DFT results

compound  symmetry  system  functional  remark  result  experiment
hafnium niobium nitride (HfNb2N3)  I4/mmm, #139  -  WC  -  electronic density of states near the Fermi level (within about 0.2 eV) 0.367 states/eV per atom  -
TaMoSe3S  P3m1, #156  -  r2SCAN+rVV10  doubtful: it includes the strain energy of another functional's geometry  formation energy -0.88 eV per atom  -
magnesium zinc oxide (MgZnO2)  Cm, #8  under uniaxial strain of +1.5% in the [001] direction  PBE  -  lattice parameter a 10.50 angstrom; lattice parameter b 6.549 angstrom; c-axis length 7.841 angstrom; density 4.102 g/cc; mean distance to the closest neighbouring atom 1.992 angstrom; minimum first-shell distance around Zn 2.001 angstrom  -
GeBi2Ga2Te7  P3m1, #156  -  revTPSS  doubtful: the average over energy may be far from the value at the Fermi level itself, and can even change the other way  electronic density of states near the Fermi level (within about 0.4 eV) 0.309 states/eV per atom  -
Mg-Tl-Ga compound Mg10TlGa  C2, #5  (001) biaxial strain, ε = -4.5%  PBE  -  lattice parameter a 10.32 angstrom; lattice parameter b 5.263 angstrom; c-axis length 10.06 angstrom; density 3.283 g/cc; mean distance to the closest neighbouring atom 2.997 angstrom; minimum first-shell distance around Ga 2.966 angstrom  -
manganese platinum silicide (Mn2Pt3Si2)  Pbam, #55  -  PBE  -  formation energy -0.46 eV per atom  -
Ag-Fe-Ni-Al compound AgFeNiAl  F-43m, #216  -  PBE  -  magnetization M 0.81 μB per atom  -
Ni2GeSi  P21/m, #11  under uniaxial strain of -1% in the [010] direction  PBE  -  lattice parameter a 5.310 angstrom; lattice parameter b 3.371 angstrom; c-axis length 5.795 angstrom; density 6.983 g/cc; mean distance to the closest neighbouring atom 2.317 angstrom; minimum first-shell distance around Si 2.288 angstrom  -
barium zirconium titanium oxide (Ba2ZrTiO6)  P4mm, #99  -  r²SCAN  doubtful: it includes the strain energy of another functional's geometry  energy per atom referenced to the P4/mmm structure -11.69 meV atom⁻¹  -
Zn4SnSiO8  F-43m, #216  -  PBE+D3  -  average volume per atom 11.0 Å³ per atom  -
In4Al2N4AsP  Cm  -  PET-MAD-S 1.6+D3(BJ) (machine-learned potential)  -  average volume per atom 17.0 Å³ per atom  -
Ga2AlBN4  P3m1, #156  at 4 GPa  PBEsol  -  average volume per atom 9.6 Å³ per atom  -
CsCl-type RhIn  Pm-3m  -  vdW-DF-C09  doubtful  mean Fermi speed 3.816 10⁵ m/s  -
GeSiO4  Cmmm, #65  (001) biaxial strain, ε = +0.8%  GW (G0W0@LDA)  -  calculated lowest direct bandgap 5.347 eV  -
tantalum tungsten molybdenum selenide (TaWMo2Se8)  Pmm2, #25  (010) biaxial strain, ε = +2.25%  PBE+D3(BJ)  -  average volume per atom 20.8 Å³ per atom  -
HfTiPtSe6  P3m1  +4.5% biaxial strain in the (0001) plane  vdW-DF  -  calculated band gap 0.00 eV  -
AlB2-type zirconium diboride  -  (0001) biaxial strain, ε = -3.6%  PBE  -  lattice parameter a 3.054 angstrom; c-axis length 3.609 angstrom; density 6.427 g/cc; mean distance to the closest neighbouring atom 2.017 angstrom; minimum first-shell distance around B 1.763 angstrom; largest B–ligand distance in the first coordination shell 1.763 angstrom  unstrained ZrB2 (P6/mmm): density = 6.11 g/cm³ (theoretical density); unstrained ZrB2 (hexagonal, P6/mmm): a = 3.156, c = 3.537 Å
CrN  I4/mmm  +0.5% biaxial strain in the (001) plane  SevenNet-l3i5 (machine-learned potential)  -  average volume per atom 9.0 Å³ per atom  unstrained CrN (Fm-3m): volume = 8.92 Å³/atom (diffraction)
KSrZrNbO6  F-43m, #216  -  optB88-vdW  -  formation energy -3.33 eV per atom  -
Al3PAsSb  P3m1  -  PET-OMat-S (machine-learned potential)  -  Voigt–Reuss–Hill shear modulus 34.41 GPa; isotropic Young's modulus in the Voigt–Reuss–Hill (VRH) scheme 87.13 GPa; elastic stiffness c11 110.4 GPa; elastic stiffness c12 36.68 GPa; elastic stiffness c13 34.70 GPa; elastic stiffness c33 126.5 GPa  -
indium gold oxide (InAu3O2)  Pmma, #51  -  PBEsol  doubtful  formation energy -0.05 eV per atom  -
PtPd3GeSi3  Pm, #6  -  PBEsol  -  electronic density of states near the Fermi level (within about 0.2 eV) 0.277 states/eV per atom  -
BAlN2  P-4m2  -  RPBE  -  average volume per atom 8.3 Å³ per atom  -
Cr3Si-type Nb3Pt  -  biaxially strained by +2% in the (001) plane, cell otherwise fixed  PBEsol  -  electronic density of states near the Fermi level (within about 0.2 eV) 1.262 states/eV per atom; E(ε) − E(0) 21.08 meV atom⁻¹; direction-averaged in-plane stress σ_ip (positive for tension) 9.689 GPa  -